compound  symmetry  case  experimental value  theory  remark  result
PtZrHfSe$_6$  P3m1, trigonal  -  -  r²SCANh+SOC  -  theoretical largest E$_g$ near the Fermi energy 0.598 eV; theoretical HOMO-LUMO gap 0.598 eV
zircon (ZrSiO$_4$)  -  -  band gap = 6.5 eV (body-centred tetragonal, approximate)  HSE06  -  theoretical largest E$_g$ near the Fermi energy 6.494 eV; theoretical HOMO-LUMO gap 6.494 eV
Zn$_8$S$_3$Se$_5$  R3m, rhombohedral  Cl on the S site (site 2 of 3), substituted fraction x = 1/9  -  r²SCAN+D3(BJ)-ATM  -  theoretical largest E$_g$ near the Fermi energy 1.591 eV; theoretical HOMO-LUMO gap 0.000 eV
InGa3Al2N6  C2  C substituting for N (site 1 of 3), 1 in 18  -  r2SCAN  -  theoretical largest E$_g$ near the Fermi energy 1.252 eV; theoretical HOMO-LUMO gap 0.697 eV
Sn$_2$S$_3$Se  Cm, monoclinic  As on the S site (site 3 of 3), with 8.33% arsenic  -  mBJ  -  theoretical largest E$_g$ near the Fermi energy 0.871 eV; theoretical HOMO-LUMO gap 0.000 eV
PbSn$_5$SiO$_8$  P$\bar{4}$m2, tetragonal  intermediate pair  -  HSE06  -  theoretical largest E$_g$ near the Fermi energy 2.050 eV; theoretical HOMO-LUMO gap 2.050 eV
SnMg$_2$SiAs$_4$  I$\bar{4}$, tetragonal  Ga on the Mg site (site 2 of 2), substituted fraction x = 1/10  -  mBEEF  -  theoretical largest E$_g$ near the Fermi energy 1.383 eV; theoretical HOMO-LUMO gap 0.000 eV
Al$_3$Ga$_3$InSb$_7$  P1, triclinic  -  -  HISS  -  theoretical largest E$_g$ near the Fermi energy 1.508 eV; theoretical HOMO-LUMO gap 1.508 eV
Al$_5$As$_3$Sb$_2$  Cm, monoclinic  -  -  HSE06  -  theoretical largest E$_g$ near the Fermi energy 1.328 eV; theoretical HOMO-LUMO gap 1.328 eV
defect chalcopyrite Ga$_2$MnSe$_4$  -  Ge on the Ga site (site 2 of 2), with 25% germanium  Ga2MnSe4 (I-4): optical gap = 2.5 eV (at 298 K, from a Tauc plot of absorption, on a single crystal)  RS-DDH  doubtful: the moment doesn't fit the electron count, so bands are partly filled on this k-mesh  theoretical largest E$_g$ near the Fermi energy 0.460 eV; theoretical HOMO-LUMO gap 0.000 eV; net magnetic moment of the simulation cell (spin only) 9.5 Bohr magnetons; highest spin magnetic moment among all atomic sites 4.407 Bohr magnetons
KMg2Cd2As3  R-3m  neutral As vacancy (4-fold site), 32-atom cell  -  HSEsol  -  theoretical largest E$_g$ near the Fermi energy 0.321 eV; theoretical HOMO-LUMO gap 0.000 eV
AlGaInAs$_3$  P3m1, trigonal  -  -  HSE06  -  theoretical largest E$_g$ near the Fermi energy 0.991 eV; theoretical HOMO-LUMO gap 0.991 eV
Cd$_2$BeMgTe$_4$  Cm, monoclinic  -  -  LDA  -  theoretical largest E$_g$ near the Fermi energy 1.123 eV; theoretical HOMO-LUMO gap 1.123 eV
KNaSn2Cl6  R3  neutral Sn vacancy (3-fold site), 30-atom cell  -  HISS  -  theoretical largest E$_g$ near the Fermi energy 2.847 eV; theoretical HOMO-LUMO gap 2.847 eV
W2SSeTe2  #156  -  -  HSE06+D3(BJ)  -  theoretical largest E$_g$ near the Fermi energy 0.728 eV; theoretical HOMO-LUMO gap 0.728 eV
TiMg$_6$O$_8$  Fm$\bar{3}$m, cubic  -  -  vdW-DF3-opt2  -  theoretical largest E$_g$ near the Fermi energy 3.679 eV; theoretical HOMO-LUMO gap 3.679 eV
Sc$_2$Y$_2$La$_2$O$_9$  Cm, monoclinic  neutral Sc antisite on the Y site (7-fold site), periodic cell with 30 atoms  -  HSE06  -  theoretical largest E$_g$ near the Fermi energy 5.413 eV; theoretical HOMO-LUMO gap 5.413 eV
2H-CuYO$_2$  -  -  CuYO2 (phase not stated): optical gap = 3.5 eV  HSE06  -  theoretical largest E$_g$ near the Fermi energy 3.975 eV; theoretical HOMO-LUMO gap 3.975 eV
AgNaF$_4$  Fmmm, orthorhombic  -  -  MVS  -  theoretical largest E$_g$ near the Fermi energy 5.090 eV; theoretical HOMO-LUMO gap 1.552 eV
KTlTeSe4  Cm  -  -  PBEsol  -  theoretical largest E$_g$ near the Fermi energy 0.367 eV; theoretical HOMO-LUMO gap 0.367 eV
AlGaInP$_3$  P1, triclinic  neutral native P interstitial, periodic cell with 24 atoms  -  HSE06  -  theoretical largest E$_g$ near the Fermi energy 0.811 eV; theoretical HOMO-LUMO gap 0.000 eV
Mg$_2$CaN$_2$  P$\bar{3}$m1, trigonal  -  band gap = 3.25 eV (powder, optical reflectance)  PBEsol  -  theoretical largest E$_g$ near the Fermi energy 2.130 eV; theoretical HOMO-LUMO gap 2.130 eV
Bi$_2$Sb$_2$STe$_5$  P$\bar{1}$, triclinic  Hf on the Sb site, substituted fraction x = 1/6  -  r²SCAN+D3(BJ)  -  theoretical largest E$_g$ near the Fermi energy 0.654 eV; theoretical HOMO-LUMO gap 0.000 eV
In3AlAs4  Cm  -  -  r2SCAN  -  theoretical largest E$_g$ near the Fermi energy 0.492 eV; theoretical HOMO-LUMO gap 0.492 eV
InHS  P$\bar{1}$, triclinic  -  -  DD-PBE0  -  theoretical largest E$_g$ near the Fermi energy 3.007 eV; theoretical HOMO-LUMO gap 3.007 eV
chalcopyrite CdSiAs$_2$  I$\bar{4}$2d, tetragonal  Ni on the Cd site, substituted fraction x = 1/8  undoped CdSiAs2 (I-42d): band gap = 1.6 eV  HSE06  doubtful  theoretical largest E$_g$ near the Fermi energy 1.152 eV
Nb$_3$NaO$_8$  Pmmn, orthorhombic  Ta on the Nb site (4-fold site), substituted fraction x = 1/12  -  HISS  -  theoretical largest E$_g$ near the Fermi energy 4.941 eV; theoretical HOMO-LUMO gap 4.941 eV
kagome-staircase V$_2$Ni$_3$O$_8$  -  -  band gap = 2.35 eV (Kagome staircase, commensurate antiferromagnetic state, single crystal, 1.6 K, optical absorption)  AK13  -  theoretical largest E$_g$ near the Fermi energy 1.499 eV; theoretical HOMO-LUMO gap 1.499 eV
Mo$_2$FeCsO$_8$  P$\bar{3}$m1, trigonal  -  -  HISS  not the ground state  theoretical largest E$_g$ near the Fermi energy 4.506 eV; theoretical HOMO-LUMO gap 4.506 eV; highest spin magnetic moment among all atomic sites 4.273 Bohr magnetons
Ga8Te3SeS4  P1  neutral S-on-Te antisite (site 3 of 3), 32-atom cell  -  r²SCAN+D3(BJ)  -  theoretical largest E$_g$ near the Fermi energy 0.946 eV; theoretical HOMO-LUMO gap 0.946 eV
TaLaBa$_2$O$_6$  R$\bar{3}$, rhombohedral  Sr on the La site, substituted fraction x = 1/4  -  OFR2  -  theoretical largest E$_g$ near the Fermi energy 3.748 eV; theoretical HOMO-LUMO gap 0.000 eV
Al$_3$InP$_2$As$_2$  Pm, monoclinic  neutral native P interstitial, periodic cell with 32 atoms  -  HSE06  doubtful: a missing or small moment may come from starting with too little spin, or none  theoretical largest E$_g$ near the Fermi energy 0.623 eV; theoretical HOMO-LUMO gap 0.000 eV; net magnetic moment of the simulation cell (spin only) 0.000 Bohr magnetons; highest spin magnetic moment among all atomic sites 0.000 Bohr magnetons